When triclinic Hg6S2Te3Se [P1] is calculated with Stillinger-Weber (force field), the lowest zone-center optical phonon frequency (negative if imaginary) is 41.99 cm⁻¹. When orthorhombic Ca2SnP2 [Cmc21] is calculated with r2SCAN, the directionally averaged hole effective mass (harmonic mean) is 0.536 m0 and the highest phonon frequency at q = 0 for the cell used in the calculation is 318.7 cm⁻¹. We ran r2SCAN on tetragonal AcZn2VN4 [I-42m] and found that its heat of formation is -0.8 eV/atom. When Na4PdPtSe4 [Cm] is calculated with r2SCAN, the average volume per atom is 23 Å3/atom. We ran PBEsol on trigonal PdNi2InSb [P3m1] (under 7.5 GPa) (remark: without LO-TO splitting) and found that its highest optical phonon frequency at Γ is 299 cm⁻¹. When alpha-ZnP2 is calculated with PBEsol, the average volume per atom is 19 Å3/atom. In the lab, it shows a volume of 19.82 Å³/atom (diffraction). We ran PBEsol+DMFT on monoclinic VCl2 [C2/m] (sheared by +3% between the [010] and [001] axes) and found that its largest persistent d-electron local moment in the paramagnet is 2.964 μB and its largest unscreened (instantaneous) d-shell local moment is 3.044 μB. We ran r2SCAN on cubic TaRuNi4 [F-43m] (remark: doubtful) and found that its incompressibility is 254 GPa.